compound, symmetry, experiment, method, remark, atomic volume [A^3/atom]
SrAgBi, F-43m, SrAgBi (P63/mmc): volume = 29.10 Å³/atom (diffraction), AM05, -, 30.0
SrCu2O3, P2/m, -, DFT (LDA), -, 12.6
CsRbH2Br4, I422, -, PET-OMat-S (machine-learned potential), -, 34.9
V2RuSi2, P4/mbm, -, DFT-PBEsol, -, 12.9
TaNb2Mo3, Amm2, -, DFT-PBEsol, -, 16.3
AlV3O6, Cm, -, DFT-PBEsol, -, 9.7
Cs3F2Cl, P-3m1, -, DFT-PBEsol, -, 30.5
Nb2VS6, P-31m, -, r2SCAN+D3(BJ), -, 19.0
HfZrCu3, Cmcm, -, DFT-r2SCAN, -, 15.9
V5MoFe4, P4/mmm, -, DFT-r2SCAN, doubtful, 13.1
V3Cr3Ge2, R32, -, PET-OMat-S (machine-learned potential), -, 12.7
Sc4Li2Al3Ga, Amm2, -, PET-OMAD-S (machine-learned potential), -, 19.6
FeCo3Pd2, P-3m1, -, EAM (force field), -, 12.7
In3Ga2P3Sb2, F222, -, DFT-PBEsol, doubtful: it relaxed to a cell whose proportions differ from the given one's by over 8%, 26.6
Sr5Bi2O2, P4/mmm, -, MS0, -, 29.3
Na3Pb2Cl8, P-1, -, PET-MAD-S 1.6 (machine-learned potential), -, 28.8